{"compound": "bromellite (BeO)", "measured": "band gap = 10.2 eV (bromellite)", "method": "HSE", "calculated smallest direct gap [eV]": 9.58}
{"compound": "CdZn2TeSe2", "space_group": "Cmc21", "method": "HSE", "calculated smallest direct gap [eV]": 2.04}
{"compound": "TlAgZn2O4", "space_group": "R-3m", "method": "HSE", "calculated smallest direct gap [eV]": 1.60, "calculated band gap with SOC [eV]": 1.31}
{"compound": "SrLa₂MoO₇", "space_group": "P2₁/c", "method": "HSE", "calculated smallest direct gap [eV]": 3.91, "ρ [g cm⁻³]": 6.09, "energy above the convex hull of competing phases [meV per atom]": 34}
{"compound": "MgB3N3Se", "space_group": "P-1", "method": "HSE", "calculated smallest direct gap [eV]": 3.96}
{"compound": "Sc₃Zr₃Si₂P₄S₂₄Cl", "space_group": "P1", "method": "HSE", "calculated smallest direct gap [eV]": 2.51}
{"compound": "Zr₂PON", "space_group": "P3m1", "method": "r2SCAN+rVV10", "calculated smallest direct gap [eV]": 1.36}
{"compound": "Mg2Fe2Tc2O9", "space_group": "P-3c1", "method": "HSE", "calculated smallest direct gap [eV]": 2.74, "ρ [g cm⁻³]": 5.35, "energy above the convex hull of competing phases [meV per atom]": 22}
{"compound": "ZnCo₂O₄", "space_group": "Imma", "system": "ISPIN = 1", "measured": "ZnCo2O4 (Fd-3m): band gap = 1.3 eV (film, x-ray photoemission and absorption with optical spectroscopy)", "method": "r2SCAN+U", "calculated smallest direct gap [eV]": 1.86}
{"compound": "LiCuS", "space_group": "F-43m", "method": "HSE", "calculated smallest direct gap [eV]": 2.35}
{"compound": "TiWO5", "space_group": "P42/mnm", "method": "r2SCAN+rVV10", "calculated smallest direct gap [eV]": 2.22}
{"compound": "SrCoO₂", "space_group": "Pca2₁", "method": "HSE", "calculated smallest direct gap [eV]": 2.87}